First-principles data

monoclinic TiPtS2Se2 (C2/m, #12) was studied in optB88-vdW, where its calculated Eg equals 0.00 eV.
Experiment gives GaAs (sphalerite, F-43m) a band gap of 1.43 eV (at Γ). Within DFT-HSE06, wurtzite gallium arsenide (P6_3mc, #186) is found to have a calculated Eg of 1.27 eV.
Experiment gives unstrained BaFe2As2 (phase not stated) a band gap of 0 eV (a metal, no gap). tetragonal Ba122 (I4/mmm, #139) (-1.2% biaxial strain in the (001) plane) was studied in DFT-PBEsol, where its calculated Eg equals 0.00 eV.
hexagonal Co3Ge2 (P-6m2, #187) was studied in DFT-r2SCAN, where its calculated Eg equals 0.00 eV.
Within GW (G0W0 from PBE), cubic RbCdCl3 (Pm-3m) is found to have a calculated Eg of 3.50 eV.
Within HSE06@PBE, YGaAlN3 (Imm2) is found to have a calculated Eg of 2.66 eV.
Experimentally, unstrained MgTe (β, wurtzite, P63mc) has a band gap of 3.49 eV (direct). wurtzite MgTe (P63mc) (-1.5% biaxial strain in the (10-10) plane) was studied in DFT-PBE, where its calculated Eg equals 2.37 eV.
monoclinic Sc4Y3N7 (Cm, #8) was studied in DFT-r2SCAN, where its calculated Eg equals 0.45 eV.
Within MS2, trigonal Pd2In3 (P-3m1, #164) is found to have a calculated Eg of 0.00 eV.
Within DFT-PBE, monoclinic In3Ga2AlN6 (Cm, #8) (+3.6% shear strain between [001] and [010]) is found to have a calculated Eg of 0.52 eV.
Within HSE06@PBE, tetragonal ordered Ba0.5Sr0.5O (P4/mmm, #123) is found to have a calculated Eg of 3.84 eV.
La3Ti3Al2C2 (P4mm) was studied in r2SCAN+D3(BJ), where its calculated Eg equals 0.00 eV.
In the lab, Sb (amorphous) shows a band gap of 0.1 eV. rhombohedral antimony (R-3m, #166) (started as R-3m) was studied in r2SCAN+D3(BJ), where its calculated Eg equals 0.00 eV.
Within GW (G0W0 from PBE), hexagonal In2GaAlO6 (P-6m2, #187) is found to have a calculated Eg of 3.44 eV.
Measurements on unstrained ScN (Fm-3m) find a band gap of 0.9 eV. rock salt scandium nitride (Fm-3m, #225) (+2.4% biaxial strain in the (001) plane) was studied in DFT-PBEsol, where its calculated Eg equals 0.00 eV.
Sc2InN3 (P-3m1) (+1% biaxial strain in the (10-10) plane) was studied in HSEsol, where its calculated Eg equals 1.73 eV.
As measured, unstrained GaSe (R3m) has a band gap of 2.0 eV. Within HSE06@PBE, gamma-gallium selenide (+2.4% biaxial strain in the (0001) plane, other dimensions held) is found to have a calculated Eg of 1.19 eV.
In experiments on InGaS3 (P61), the band gap is 2.73 eV (imaging spectroscopic ellipsometry). rhombohedral InGaS3 (R-3, #148) was studied in HSE06@PBE, where its calculated Eg equals 1.08 eV.
tetragonal SrAgSF (P4/nmm, #129) (-1.2% uniaxial strain along [001]) was studied in HSE06@PBE, where its calculated Eg equals 2.40 eV.
Within vdW-DF-C09, cubic La2ScGaO6 (Fm-3m, #225) (at 5 GPa) is found to have a calculated Eg of 3.08 eV.
Measurements on unstrained TiO2 (phase not stated) find a band gap of 3.0 eV (bulk). hexagonal titanium dioxide (TiO2) (P6_222, #180) (+1.5% shear strain between [1-100] and [11-20]) was studied in DFT-HSE06, where its calculated Eg equals 5.07 eV.
Within DFT-PBE, a freestanding sheet of ScAsSe2Te is found to have a calculated Eg of 1.16 eV.
Within PBE0@PBE, tetragonal Al3As2Sb (I-4m2, #119) (I-4m2 order) is found to have a calculated Eg of 2.38 eV.
Within optB88-vdW, CaMoS2Cl (I-4m2) is found to have a calculated Eg of 0.00 eV.
cubic ordered AlSb0.25As0.75 (P-43m, #215) was studied in DFT (LDA), where its calculated Eg equals 0.63 eV.
In the lab, unstrained ZnSe (F-43m) shows a band gap of 2.67 eV (300 K, direct). zinc blende ZnSe (+2% biaxial strain in the (111) plane) was studied in GW (G0W0 from LDA), where its calculated Eg equals 1.57 eV.
Measurements on YOF (R-3m) find a band gap of 7.2 eV (powder). Within GW (G0W0 from PBE), cubic yttrium oxyfluoride (F-43m, #216) is found to have a calculated Eg of 7.78 eV.
tetragonal BeFeNi2 (P4/mmm, #123) (+2.25% biaxial strain in the (001) plane, other dimensions held) was studied in DFT-PBE, where its calculated Eg equals 0.00 eV.
Within DFT-PBE, rhombohedral gallium borate (GaBO3) (R-3c, #167) (on the lattice of InBO3) is found to have a calculated Eg of 1.59 eV.
Within WC, a freestanding sheet of ordered In0.5Ga0.5Se is found to have a calculated Eg of 1.63 eV.
hexagonal NdPt5 (P6/mmm, #191) was studied in revPBE, where its calculated Eg equals 0.00 eV.
rhombohedral LiAgFeNi3O8 (R3m, #160) was studied in PBE+U, where its calculated Eg equals 0.00 eV.